Computed values

germanium-doped ZrO2 in the polar Pca2_1 phase, Ge on 6.25% of cation sites, (001)-oriented film at -1% biaxial strain, single Zr30Ge2O64 special quasirandom structure by DFT (LDA) (remark: not checked against measurements) => lattice constant a 5.176 Å, lattice constant b 4.948 Å, lattice constant c 5.054 Å
TiO2 (rutile phase, 8-f.u. supercell, 4 Ti replaced with Ce), one quasi-random supercell, fully relaxed lattice, P1 symmetry, parent rutile axes a ≤ b by DFT (LDA) (remark: not checked against measurements; the rutile cell is partly reconstructed) => lattice constant a 4.763 Å, lattice constant b 4.766 Å, lattice constant c 3.320 Å, volume per formula unit 37.44 Å³, largest deviation of a cell angle from 90° 6.3 degrees
InCu4Ca in F-43m by DFT (r2SCAN) => lattice constant a 7.1863 Å
perovskite-structured BaTiO3, coherently strained (110) film, biaxial ε_∥ = 0%, R3m symmetry, referred to pseudocubic axes with b ≥ a by DFT (LDA) (remark: not checked against measurements) => lattice constant a 3.949 Å, lattice constant b 3.949 Å, lattice constant c 3.948 Å, volume per formula unit 61.56 Å³, mean bond angle at the anions that join octahedra 174.1 degrees, largest deviation of a cell angle from 90° 0.1 degrees
wurtzite GaN with Sc on 33.3% of the cation sites, with the dopants filling whole columns along c, stress-free, Ga32Sc16N48 cell by r²SCAN+rVV10 => lattice constant a 3.299 Å, lattice constant c 5.192 Å
wurtzite AlN with Sc on 33.3% of the cation sites, with the dopants filling adjacent basal planes in turn, stress-free, Al32Sc16N48 cell by DFT (LDA) => lattice constant a 3.210 Å, lattice constant c 5.083 Å
Heusler AlHfNi2 by DFT (PBEsol) => lattice constant a 6.023 Å [experimental value: a = 6.08 Å]
wurtzite GaN with Lu on 33.3% of the cation sites, (0001) film at +1% biaxial strain, one quasi-random Ga32Lu16N48 cell by DFT (PBEsol) (remark: not checked against measurements) => lattice constant a 3.393 Å, lattice constant c 5.208 Å
Ir3V in Pm-3m by DFT (PBEsol) => lattice constant a 3.794 Å [experimental value: a = 3.81 Å (diffraction)]
perovskite SrSnO3, (001) film at 0% biaxial strain, space group Pnma, pseudocubic axes a ≤ b by DFT (LDA) (remark: not checked against measurements) => lattice constant a 4.006 Å, lattice constant b 4.006 Å, lattice constant c 4.007 Å, volume per formula unit 64.31 Å³, mean bond angle at the anions that join octahedra 155.6 degrees, largest deviation of a cell angle from 90° 0.3 degrees
anatase TiO2 with 1 In for Ti and 1 P for Ti in 8 formula units, lowest arrangement found, stress-free, space group Cm, the ideal anatase cell's axes a ≤ b by DFT (LDA) (remark: not checked against measurements) => lattice constant a 3.605 Å, lattice constant b 3.733 Å, lattice constant c 9.951 Å, volume per formula unit 33.47 Å³, largest deviation of a cell angle from 90° 0.2 degrees
zinc-blende InAs in F-43m by DFT (PBEsol) => lattice constant a 6.123 Å [experimental value: a = 6.058 Å (cubic)]
wz-AlN:Zn,Mo with 6.25% Zn and 2.08% Mo as percentages of all cation sites, σ = 0, single SQS configuration, Al44Zn3MoN48 by hybrid DFT (HSE06) (remark: not checked against measurements) => lattice constant a 3.124 Å, lattice constant c 4.990 Å
Cr-substituted wurtzite AlN (16.7% cation-site substitution), σ = 0, single SQS configuration, Al40Cr8N48 by hybrid DFT (HSE06) (remark: not checked against measurements) => lattice constant a 3.149 Å, lattice constant c 4.920 Å
ReCoB in Pnma, axes b < a < c by DFT (r2SCAN) => lattice constant a 5.599 Å, lattice constant b 3.241 Å, lattice constant c 6.466 Å [experimental value: a = 5.648, b = 3.221, c = 6.554 Å (diffraction, on the paper's own axes)]
wz-AlN:B,La with 8.33% B and 8.33% La as percentages of all cation sites, σ = 0, single SQS configuration, Al40B4La4N48 by DFT (PBEsol) (remark: not checked against measurements) => lattice constant a 3.171 Å, lattice constant c 4.983 Å
vacancy-compensated Cd-doped Pca2₁ HfO2, Cd on 3.12% of cation sites and vacancies on 1.56% of O sites, σ = 0, single SQS configuration, Hf31CdO63 by hybrid DFT (HSE06) (remark: not checked against measurements) => lattice constant a 5.247 Å, lattice constant b 5.036 Å, lattice constant c 5.080 Å
wurtzite AlN with Gd on 33.3% of the cation sites, (0001) film at 0% biaxial strain, one quasi-random Al32Gd16N48 cell by r²SCAN+rVV10 (remark: not checked against measurements) => lattice constant a 3.350 Å, lattice constant c 5.236 Å
NaCl-type Al0.67Sc0.33N with Gd substituting 4.17% of the cations, σ = 0, single SQS configuration, Al30Sc16Gd2N48 by DFT (PBEsol) (remark: not checked against measurements) => lattice constant a 4.261 Å
rock salt-type AlN:Ca,Zr (4.17% Ca, 4.17% Zr, relative to all cations), σ = 0, single SQS configuration, Al44Ca2Zr2N48 by DFT (PBEsol) (remark: not checked against measurements) => lattice constant a 4.116 Å
rutile-phase TiO2 containing 4 La in place of Ti and 2 vacant O sites per 8 formula units, lowest arrangement found, stress-free, space group Cc, the ideal rutile cell's axes a ≤ b by DFT (LDA) (remark: not checked against measurements; the rutile cell is probably only metastable; the rutile cell is partly reconstructed) => lattice constant a 4.799 Å, lattice constant b 4.799 Å, lattice constant c 3.278 Å, volume per formula unit 37.44 Å³, largest deviation of a cell angle from 90° 7.1 degrees
diplatinum silicide in I4/mmm by RPBE => lattice constant a 3.9902 Å, lattice constant c 6.0516 Å [experimental value: a = 3.933, c = 5.91 Å (α, ZrH2 type, at 34 at.% Si)]
D03 Mg3La by DFT (r2SCAN) => lattice constant a 7.502 Å [experimental value: a = 7.494 Å (BiF3 type)]
Al-substituted rutile TiO2 with interstitial hydrogen (8-f.u. supercell, 1 Al_Ti, 1 H_i), lowest-energy configuration found, (110) film epitaxially strained to SnO2, space group P1, axes of the ideal rutile cell with a ≤ b by DFT (LDA) (remark: not checked against measurements) => lattice constant a 4.504 Å, lattice constant b 4.568 Å, lattice constant c 3.192 Å, volume per formula unit 32.74 Å³, largest deviation of a cell angle from 90° 4.2 degrees
AlN with 16.7% cation-site In doping in the layered-hexagonal (h-BN-type) phase, layers held planar, film constrained in plane to the (0001) net of the wurtzite phase, equibiaxial strain +3%, alloy modeled by one Al40In8N48 SQS by r²SCAN+rVV10 (remark: not checked against measurements) => lattice constant a 3.267 Å, lattice constant c 4.464 Å
Heusler InAg2Li by DFT (r2SCAN) => lattice constant a 6.5725 Å [experimental value: a = 6.57 Å (diffraction)]
AlN in the flat-layer P6_3/mmc-type hexagonal structure (planarity imposed), with Ca on 4.17% and Hf on 4.17% of cation sites, σ = 0, single SQS configuration, Al44Ca2Hf2N48 by DFT (PBEsol) (remark: not checked against measurements) => lattice constant a 3.349 Å, lattice constant c 4.202 Å
rutile TiO2 with 2 Ti replaced by Al and 1 oxygen vacancy in a supercell of 8 formula units, most energetically favorable configuration examined, (001) film with -2% biaxial misfit strain, symmetry Cm, ideal rutile parent-cell axes a ≤ b by DFT (PBEsol) (remark: not checked against measurements) => lattice constant a 4.458 Å, lattice constant b 4.458 Å, lattice constant c 2.990 Å, volume per formula unit 29.70 Å³, largest deviation of a cell angle from 90° 1.9 degrees
rock salt AlN with Ca on 4.17% of the cation sites and V on 2.08% of the cation sites, stress-free, one quasi-random Al45Ca2VN48 cell by DFT (r2SCAN) (remark: not checked against measurements) => lattice constant a 4.083 Å
Lu-substituted wurtzite AlN (16.7% cation-site substitution), (0001)-oriented film at 0% biaxial strain, single Al40Lu8N48 special quasirandom structure by DFT (PBEsol) (remark: not checked against measurements) => lattice constant a 3.214 Å, lattice constant c 5.048 Å
Gd-substituted wurtzite Ga0.75Sc0.25N (4.17% cation-site substitution), σ = 0, single SQS configuration, Ga34Sc12Gd2N48 by DFT (PBEsol) (remark: not checked against measurements) => lattice constant a 3.298 Å, lattice constant c 5.209 Å
layered hexagonal (held flat) AlN with In on 8.33% of the cation sites, clamped to the wurtzite phase's (0001) plane at +2% biaxial strain, one quasi-random Al44In4N48 cell by DFT (r2SCAN) (remark: not checked against measurements) => lattice constant a 3.205 Å, lattice constant c 4.423 Å